[MACE-MPA-0 (machine-learned potential)] Ta3Mo13 in Amm2, Nb substituting for Ta (site 1 of 2), 1 in 6: energy of substitution = 0.16 eV
[r2SCAN] Sn₆SiO₈ in I4̄m2, Ti substitutional on Sn (TiSn), 1 out of 12: energy of substitution = -0.98 eV
[r²SCAN+D3(BJ)] Al₅GaSe₆ in Cm: enthalpy of formation = -0.79 eV/atom
[r2SCAN] Sr2Rh4PdSb3 in P-4m2, neutral Rh vacancy (site 3 of 3), 30-atom cell: mean outward relaxation of the nearest neighbours around the defect = -0.242 angstrom, maximum change in position of a host atom = 0.657 angstrom
[r2SCAN] Pd₇Ag₂(101̄1) slab in P3̄1m, 10.6 Å slab: average nearest-neighbor distance = 2.714 angstrom, film thickness measured between the outermost atomic centers = 9.600 angstrom, shortest interatomic distance d_min = 2.666 angstrom
[PBEsol] TiFe₂Rh(110) slab in F4̄3m, 6.2 Å slab (remark: doubtful): magnetization M = 1.14 Bohr magnetons per atom
[r2SCAN] HfCo₂Ga₅(100) slab in I4/mmm, 7.8 Å slab: work function φ = 4.51 eV
[PBEsol] Co(111) slab in Fm3̄m, 18.0 Å slab: average nearest-neighbor distance = 2.421 angstrom, film thickness measured between the outermost atomic centers = 15.91 angstrom, shortest interatomic distance d_min = 2.398 angstrom
[r2SCAN] Ag₆GeSO₈ in I4₁/amd, Mo substitutional on Ag (MoAg) (5-fold site), 1 out of 12: cell length a = 6.910 angstrom, c lattice constant = 18.67 angstrom, avg. dopant–NN distance (2 neighbors) = 1.951 angstrom, change in average atomic volume = -0.067 %
[HSE06] Cr₄CoGaS₈ in F4̄3m, Bi substitutional on S (BiS) (next to 1 Co and 3 Cr), 1 out of 32 (remark: doubtful): calculated maximum gap around the Fermi energy = 0.713 eV, calculated energy gap between occupied and unoccupied states = 0.713 eV
[PET-OMat-S (machine-learned potential)] Ta₅Nb₄Pt(110) slab in P4/mmm, 9.3 Å slab: surface energy γ = 2.10 J m-2
[PBEsol+SOC] Fe₂Si in P3̄m1: density of states within about 0.2 eV of the Fermi energy = 0.586 states/eV per atom, max. atomic spin moment ms = 2.521 Bohr magnetons, maximum on-site orbital magnetic moment (absolute value) = 0.044 Bohr magnetons
[r2SCAN] Pt2SSe3, In substituting for Pt (next to 6 Se) in a sheet, 1 in 12 (remark: doubtful): work function φ = 6.13 eV
[HSE06] ZnBi₂MnO₆ in R3, neutral interstitial H (Hᵢ), supercell of 30 atoms: maximum change in position of a host atom = 0.474 angstrom
[B3LYP] ordered In₀.₈₇₅Ga₀.₁₂₅As₀.₅Sb₀.₅ in Pm, P substitutional on As (PAs) (site 4 of 4), 1 out of 8: calculated energy gap between occupied and unoccupied states = 0.138 eV
[r²SCAN+rVV10] Nb₄CoAs in P4/mcc, neutral Co monovacancy (VCo), supercell of 24 atoms: density of states within about 0.4 eV of the Fermi energy = 0.800 states/eV per atom
[r²SCAN-L] CoNi2CuAl4 in R-3m, Ag substituting for Ni, 1 in 8: density of states within about 0.4 eV of the Fermi energy = 0.390 states/eV per atom
[HSE06] wakefieldite (YVO₄), W substitutional on vanadium (W_V), 1 out of 6: calculated maximum gap around the Fermi energy = 4.261 eV, calculated energy gap between occupied and unoccupied states = 0.000 eV [experiment: undoped YVO4 (I41/amd): optical gap 3.7 eV (powder, 295 K, inflection point of the photoluminescence excitation edge)]
[HISS] MgHgI2, (11-20) film, about 8 Å thick (on the ordered crystal's own axes), with Br for the outermost I: electron affinity χ = 2.91 eV
[PBEsol] Ba₈La in I4/mmm: density of states within about 0.4 eV of the Fermi energy = 1.736 states/eV per atom
[r2SCAN] TiTaW6 in P4/mmm, Pb substituting for Ta, 1 in 4: density of states within about 0.4 eV of the Fermi energy = 0.584 states/eV per atom
[PBEsol] KNaMnH₆ in F4̄3m (remark: doubtful): direction-averaged hole mass mh (harmonic mean) = 1.430 m_0
[r2SCAN] In2Ga3As3Sb2 in Imm2, (100) surface, 4.2 Å film: electron affinity χ = 3.69 eV
[HSE06] ordered CdS₀.₆Se₀.₂Te₀.₂(100) slab in Imm2, 6.4 Å slab: average nearest-neighbor distance = 2.542 angstrom, film thickness measured between the outermost atomic centers = 5.025 angstrom, shortest interatomic distance d_min = 2.480 angstrom